Calculated properties

Experiment gives CaCrO4 (I41/amd) a volume of 13.89 Å³/atom (diffraction). At the r2SCAN+rVV10 level, calcium chromate in I4₁/amd shows an atomic volume of 13 Å3/atom.
According to r2SCAN+U, LiNi₂FeO₆ in R3̄ (remark: the magnetic order is undecided) has a net spin moment of 0.0 μ_B/atom.
At the r2SCAN level, orthorhombic caesium molybdate shows a net spin moment of 0.0 μ_B/atom.
When RuO2 (P42/mnm) is measured, the plasma energy is 5.22 eV (Drude term of Drude-Lorentz fit, bulk). At the PBEsol level, rutile ruthenium(IV) oxide shows a ρph(300 K) along the most conductive axis of 40.37 micro-ohm cm, a ratio of the resistivity along the least conductive direction to that along the most conductive of 1.03, a phonon contribution to the electrical resistivity at 77 K (Ziman formula) of 2.49 micro-ohm cm, a temperature coefficient of the phonon-limited resistivity at 300 K of 0.48 % per K, a Drude relaxation time at 300 K of 9.1 fs and a plasma frequency (PBEsol) of 3.64 eV.
At the HSE06 level, CuAuSe₄ in P2₁/m shows a calculated lowest direct bandgap of 1.15 eV.
According to HSE06, LaSeBr in P21/c has a calculated electronic band gap of 3.2 eV.
According to r2SCAN+rVV10, RbBe₂F₅ in P321 has a lowest optical phonon frequency at Γ of 26 cm⁻¹ and a highest phonon frequency at Γ with the non-analytical term correction of 1045 cm⁻¹.
At the r2SCAN+rVV10 level, Na₆H₂TeS in I4̄2m shows an atomic volume of 19 Å3/atom.
According to r2SCAN, from the optical spectrum, LuSeS in P4/nmm has a Drude plasma frequency of 6.04 eV.
According to r2SCAN+rVV10, Ag₂PtBr₆ in C2/m has a calculated electronic band gap of 0.7 eV.
According to GW (G0W0@r2SCAN), CaLa3ON3 in R3m has a calculated electronic band gap of 1.9 eV.
At the r2SCAN+rVV10 level, HfSe3 in P21/m shows an electron effective mass in the lightest direction of 0.13 m_0, a heaviest principal electron mass of 7.91 m_0, a DOS effective mass of electrons mde of 2.00 m_0, an energy separation to the next conduction band at the CBM of 0.32 eV, a smallest splitting between the lowest and next conduction bands near the conduction band minimum of 0.18 eV and an absolute CBM offset between spin channels of 0.00 eV.
According to r2SCAN+rVV10, NbSeS in P6₃mc has an E_form of -1.1 eV atom⁻¹.
According to r2SCAN, CaIrIn₄ in Pmma has a ρ_calc of 8.26 g/cc, a signed distance to the hull of all other phases (positive above) of -17 meV atom⁻¹, a cohesive energy (E_coh) of 3.60 eV atom⁻¹ and a Fermi-level density of states of 0.21 per eV per atom.
At the HSE06 level, Sr2Ca2SbBr5 in Immm shows a calculated electronic band gap of 2.1 eV.
At the phonons at Γ and the response to a field (r2SCAN+rVV10) level, 2H-PbI2 in P-3m1 (temperature: 300, bands: hse06, carriers: electrons, doping: 19) shows an AMSET input static dielectric constant ε0 of 16.6 and an effective polar phonon frequency in energy units of 14 meV.